orthorhombic CuVSSe in Pmm2, #25, (001) plane strained biaxially by +1%, remaining dimensions unchanged
functional: DFT-PBEsol
net spin moment: 0.5 μB/atom

Mo2Ti2CN3 in Pmm2
functional: rSCAN
theoretical band gap: 0.0 eV

Ge2ZrTiO6 in I4mm
functional: DFT-PBE
effective mass of electrons: 0.43 m₀

HfTiN2 in P4/mmm, +0.5% biaxial strain in the (100) plane
functional: DFT-PBEsol
DOS within ~0.2 eV of E_F: 0.397 states/eV per atom
mean Fermi velocity ⟨v_F⟩: 7.598 10⁵ m/s
strain-induced change in total energy: 0.958 meV/atom
average in-plane normal stress (+ tensile, − compressive): 2.954 GPa

hexagonal TaWS₄ in P6̄m2, #187, -1% (0001) biaxial strain
functional: DFT-r2SCAN
DOS within ~0.2 eV of E_F: 0.376 states/eV per atom

rhombohedral MgZnSn₂O₆ in R3, #146
functional: PW91
theoretical minimum vertical band gap: 2.170 eV

K3SbO3 in I-43m
functional: DFT-PBEsol
mean atomic volume: 21 Å^3/atom
experimental value: K3SbO3 (P213): volume 20.81 Å³/atom (293 K, diffraction)

hexagonal NaO in P6̄2m, #189
functional: DFT-r2SCAN
theoretical band gap: 2.4 eV

tetragonal K₃TaO₈ in I4̄2m, #121, -1.6% (001) biaxial strain
functional: DFT-PBEsol
strain-induced change in total energy: 2.990 meV/atom
average in-plane normal stress (+ tensile, − compressive): -1.805 GPa

orthorhombic Ti₂WMoSi₄ in Pmm2, #25, -3% (001) biaxial strain
functional: DFT-PBEsol
lattice constant a: 2.958 Å
lattice constant b: 7.766 Å
unit-cell edge length c: 4.902 Å
density: 7.195 g/cc
average nearest-neighbor distance: 2.556 Å
shortest center-to-vertex distance in the W coordination polyhedron: 2.560 Å

NaLiSO in P3m1
functional: DFT-PBEsol
mean atomic volume: 16 Å^3/atom

Sb4Ga3As7 in R3m
functional: MACE-MPA-0 (machine-learned potential)
mean atomic volume: 30 Å^3/atom

cubic KBiNb₂O₆ in Fm3̄m, #225
functional: MACE-MPA-0 (machine-learned potential)
mean atomic volume: 14 Å^3/atom

ordered MoSe₁.₅S₀.₅, two-dimensional (2D) nanosheet
functional: HSE06@PBE
remark: doubtful
CBM depth below vacuum: 3.8 eV

BaPbSn₂F₈, two-dimensional (2D) nanosheet, ε_biax = +3% in plane
functional: DFT-HSE06
theoretical minimum vertical band gap: 5.484 eV

wurtzite ZnSe, +2% (0001) biaxial strain
functional: DFT-PBE
strain-induced change in total energy: 5.442 meV/atom
average in-plane normal stress (+ tensile, − compressive): 2.202 GPa